Simulation summary

cubic intermetallic UPt$_4$Sn (space group F$\bar{4}$3m); PBEsol; minimum optical phonon frequency ω$_{min}$ at the Γ point (imaginary modes negative) -51.26 1/cm
ferruccite (NaBF4) (space group Cmcm), -1.2% uniaxial strain along [001]; PBEsol; minimum optical phonon frequency ω$_{min}$ at the Γ point (imaginary modes negative) 35.33 1/cm; ε$_∞$ (isotropic average) 1.790; n$_{avg}$ (long-wavelength limit, mean over directions) 1.338; vs expt.: unstrained NaBF4 (Cmcm): refractive index = 1.301 (at 589 nm, least principal value, optical mineralogy)
rhombohedral intermetallic RuCo$_3$Ni (space group R3m); PET-OMat-S (machine-learned potential); minimum optical phonon frequency ω$_{min}$ at the Γ point (imaginary modes negative) 84.01 1/cm
SrGeS3 (space group Pm-3m); MACE-MPA-0 (machine-learned potential); minimum optical phonon frequency ω$_{min}$ at the Γ point (imaginary modes negative) -109.4 1/cm
CsBaH3 (space group Pm-3m); PBEsol; minimum optical phonon frequency ω$_{min}$ at the Γ point (imaginary modes negative) -266.7 1/cm
Li2HgSiSSe3 (space group Cm); MACE-MPA-0 (machine-learned potential); minimum optical phonon frequency ω$_{min}$ at the Γ point (imaginary modes negative) 33.28 1/cm
C44H34N2Se6 (space group P-1); rVV10; minimum optical phonon frequency ω$_{min}$ at the Γ point (imaginary modes negative) 23.81 1/cm
K2ZnCoH6 (space group P-3m1); PBEsol; minimum optical phonon frequency ω$_{min}$ at the Γ point (imaginary modes negative) 89.62 1/cm